Calculated properties

We ran DFT (LDA) on monoclinic Ag9 Cu1 (C2/m) and found that its calculated band gap is 0.0 eV. We ran DFT-HSE06 on tetragonal SrSnO3 (I4/mcm) (-1.5% biaxial strain in the (001) plane) and found that its calculated band gap is 3.8 eV. In experiments on SrSnO3 (Pnma), the optical gap is 3.88 eV (298 K, direct allowed, undoped sample, UV-visible absorption). We ran DFT-r2SCAN on orthorhombic Co3 Ni2 Pd1 Pt2 (Pmmm) (+1.2% uniaxial strain along [001]) and found that its calculated band gap is 0.0 eV. When trigonal La2 Lu1 O9 Y3 (P3m1) is calculated with DFT-HSE06, the calculated band gap is 5.6 eV. We ran DD-r2SCANH on tetragonal Cl5 Mo1 O1 Rb2 (I4mm) (-1% biaxial strain in the (110) plane) and found that its calculated band gap is 4.6 eV. When trigonal Mg1 Te4 Zn3 (P3m1) is calculated with DFT-PBEsol, the calculated band gap is 1.3 eV. As measured, Mg1 Te4 Zn3 (alloy, F-43m) has a band gap of 2.4 eV (UV-vis-NIR transmittance). We ran DFT-HSE06 on trigonal Cs6 O1 Se2 (P3̄m1) (at 0.5 GPa) and found that its calculated band gap is 2.9 eV. When trigonal Mg1 S4 Zn3 (P3m1) is calculated with HSE06@PBE, the calculated band gap is 3.5 eV. Experimentally, Zn0.75Mg0.25S (alloy, P63mc) has a band gap of 3.95 eV (film, 300 K, optical transmission). When Pt5CoAl4 (P4/mmm) is calculated with PBEsol+DMFT, the calculated band gap is 0.0 eV. When tetragonal Al3 Ti4 V1 (I4/mmm) is calculated with DFT-HSE06, the calculated band gap is 0.0 eV. We ran HSE06+D3(BJ) on monoclinic Br2 I2 Sn1 (C2/c) and found that its calculated band gap is 3.1 eV. We ran DFT-HSE06 on monoclinic Ge4 Se3 Te1 (Pm) (+0.8% uniaxial strain along [010]) and found that its calculated band gap is 1.0 eV. When rhombohedral Bi6 Ge1 Te10 (R3̄m) (-2.4% biaxial strain in the (0001) plane) is calculated with HSE06+D3(BJ), the calculated band gap is 1.1 eV. We ran DFT-HSE06 on Mg2ZnHgSe4 (Cm) (-1% uniaxial strain along [100]) and found that its calculated band gap is 2.0 eV. We ran B1WC on TlGaSSe (P3m1) (+2.25% uniaxial strain along [1-100], other dimensions held) (remark: doubtful: the step to a band edge, which was taken from another method's bands, may not hold here) and found that its calculated band gap is 0.8 eV. When hexagonal Al2 Nb1 (P6₄22) is calculated with r2SCAN+SOC, the calculated band gap is 0.0 eV.